compound & symmetry & case & expt. & method & remark & result \\
\hline
zinc blende cadmium sulphide & - & - & CdS (wurtzite, P63mc): Debye temperature 219 K (0 K) & HSE06+D3 & - & Debye temperature 216 K \\
rock salt rubidium chloride & Fm-3m, no. 225 & - & formation enthalpy -435.4 kJ/mol (298 K) & r²SCAN+D4 & - & formation energy -2.3 eV/atom \\
Ba$_5$Ta$_4$O$_{15}$ & P-3m1, no. 164 & - & volume 14.29 Å³/atom (298 K, diffraction) & DFT-LDA & - & volume 14 Å³/atom \\
fluorite-type mercuric fluoride & - & - & formation enthalpy -405 kJ/mol (298 K) & SCAN & - & formation energy -1.5 eV/atom \\
C1b MnNiSb & - & - & volume 17.23 Å³/atom (diffraction) & BEEF-vdW & - & volume 18 Å³/atom \\
rhombohedral bismuth telluride & R-3m, no. 166 & - & electronic permittivity 85 (in the basal plane) & B3LYP & it relaxed far from the starting structure & electronic permittivity 11.5 \\
LaRu4Sb12 & Im-3 & - & - & PBE0 & - & formation energy -0.5 eV/atom \\
grossular (Ca$_3$Al$_2$Si$_3$O$_{12}$) & - & - & shear modulus 107 GPa (grossular garnet), Poisson's ratio 0.237 (grossular garnet, 300 K, isotropic average from elastic moduli), C11 321.7 GPa (grossular, garnet, single crystal, 298 K, 99 mol% grossular), C12 91.2 GPa (grossular, garnet, single crystal, 298 K, 99 mol% grossular) & DFT-LDA & - & isotropic shear modulus 108 GPa; isotropic Young's modulus 270 GPa; isotropic Poisson's ratio 0.246; elastic constant C11 333 GPa; elastic constant C12 98.6 GPa; elastic constant C13 98.6 GPa \\
1T-chromium ditelluride & - & - & saturation moment per atom 0.7 μB (magnetisation) & vdW-DF-cx & - & magnetic moment 0.8 μB/atom \\
C15 HfV$_2$ & - & - & volume 16.97 Å³/atom (diffraction) & r²SCAN+D4 & - & volume 17 Å³/atom \\
Li$_3$NiCoMnO$_6$ & C2, no. 5 & - & - & MS2 & - & volume 8 Å³/atom \\
NaBa$_4$Sb$_3$O$_{12}$ & Im-3m, no. 229 & - & - & DFT-LDA & - & electronic permittivity 4.37 \\
tetragonal spinel trimanganese tetraoxide & - & - & bulk modulus 137 GPa (hausmannite, powder, isothermal, K' assumed 4, diamond anvil cell XRD) & r²SCAN+U, Reuss's bound at 300 K & - & bulk modulus 133 GPa \\
filled skutterudite LaRu$_4$P$_{12}$ & - & - & - & HSE06 hybrid DFT & - & elastic constant C33 332 GPa; elastic constant C44 118 GPa; elastic constant C66 118 GPa \\
tetragonal BiOBr & P4/nmm & on the r2SCAN+rVV10 structure & smallest direct gap 3.0 eV (293 K, optical absorption) & CAM-B3LYP & - & calculated least direct gap 6.01 eV \\
rock salt sodium fluoride & - & - & C44 28.22 GPa & HSEsol & - & elastic constant C33 111 GPa; elastic constant C44 29.2 GPa; elastic constant C66 29.2 GPa \\
Sc$_3$CrO$_6$ & R-3, no. 148 & - & - & rev-vdW-DF2 & - & magnetic moment 0.3 μB/atom \\
Y$_5$Sn$_3$ & P6$_3$/mcm, no. 193 & - & volume 28.03 Å³/atom (diffraction) & r²SCANh & - & volume 29 Å³/atom \\
Cr3Si-type Mo$_3$Al & - & - & - & OFR2 & - & volume 15 Å³/atom \\
Cu2ZnSiS4 & Pmn21 & on the r2SCAN structure & band gap 3.04 eV (orthorhombic, wurtzite-derived) & LC-ωPBE & - & calculated band gap 7.6 eV \\
rhombohedral bismuth & - & - & shear modulus 11.9 GPa (295 K, measured on polycrystal), Young's modulus 31.9 GPa (isotropic), Poisson's ratio 0.33 (polycrystal, 295 K), C11 63.5 GPa (single crystal, 300 K), C12 24.88 GPa (single crystal, 298 K, adiabatic), C13 24.5 GPa (301 K) & HSE06+D3, on the crystal relaxed again in that & relaxed again to a volume 8% smaller than its ground state's & isotropic shear modulus 25.6 GPa; isotropic Young's modulus 64.9 GPa; isotropic Poisson's ratio 0.266; elastic constant C11 98.2 GPa; elastic constant C12 27.1 GPa; elastic constant C13 31.7 GPa \\
CsCl-type ScIr & - & - & formation enthalpy -180 kJ/mol (give or take 0.031, by direct synthesis calorimetry) & PET-MAD (a learned potential that was trained on r²SCAN), at its own relaxed structure and not DFT's & - & formation energy -1.1 eV/atom \\
erbium orthoferrite & Pnma, no. 62 & - & formation enthalpy -1397 kJ/mol (compiled experimental thermochemistry) & PBE+D3 & - & formation energy -2.5 eV/atom \\
spinel zinc cobaltite & - & - & - & r²SCAN+D3 & - & volume 9 Å³/atom \\